DFT results

1. TiVN2 (R-3m, No. 166), -2.25% (0001) biaxial strain, out-of-plane dimension fixed: GFN1-xTB (tight binding) total energy per atom referenced to zero strain 13.46 meV/atom, average in-plane stress (σxx + σyy)/2 (tensile > 0) -13.15 GPa
2. FeCoPd4Ni10 (C2/m, No. 12), uniaxially strained by -0.5% along [010]: DFT (PBEsol) DOS near EF (about ±0.4 eV) 1.276 states/eV per atom, spin polarisation in the vicinity of the Fermi level -51.85 %, largest single-site spin moment (m_max) 2.724 Bohr magnetons, total energy per atom referenced to zero strain 0.191 meV/atom, σ (uniaxial, tension positive) -1.053 GPa
3. corundum-type Mg4Ta2O9, +1.5% (0001) biaxial strain, out-of-plane dimension fixed: HSE06 hybrid DFT calculated minimum direct energy gap 5.846 eV, total energy per atom referenced to zero strain 5.899 meV/atom, average in-plane stress (σxx + σyy)/2 (tensile > 0) 5.928 GPa
4. AcMnTeO6 (P-31m, No. 162): r2SCAN meta-GGA (remark: not the ground state) largest single-site spin moment (m_max) 2.929 Bohr magnetons, energy relative to the P312 ordering 177.4 meV/atom
5. SnCd2S2Se (I4mm, No. 107), -0.75% equibiaxial strain in (110): DFT-LDA DOS near EF (about ±0.2 eV) 0.159 states/eV per atom
6. HfZrPt2AlBi (I-4), -1% uniaxial strain along [001]: HSE06 hybrid DFT calculated band gap 1.17 eV
7. Fe4IrAl5 (P4/mmm, No. 123): DFT (PBEsol) mean atomic volume 11.9 Å3/atom
8. Al2B4As3PSb2 (Cm, No. 8): DFT (PBEsol) mean atomic volume 17.7 Å3/atom
9. MoCoPt2 (P4/mmm): PBEsol+DMFT calculated band gap 0.00 eV
10. monoclinic AgCNS: r2SCAN meta-GGA a-axis lattice constant 8.669 Å, cell parameter along the b axis 8.094 Å, length of lattice vector c 8.146 Å, mass density 3.866 g cm⁻³, mean NN distance 1.525 Å, conventional-cell β 94.03 degrees [experimental value: a = 8.792, b = 7.998, c = 8.207 Å (293 K, X-ray diffraction, on the paper's own axes), density 3.746 g/cm³]
11. C16H11BrO (P21/c, No. 14), at 1 GPa: r2SCAN+D3(BJ)-ATM directionally averaged hole effective mass (harmonic mean) 3.568 mₑ
12. SrPdIrAl5 (Imm2, No. 44): DFT (PBEsol) (remark: without LO-TO splitting) highest Γ-point phonon frequency 451 cm-1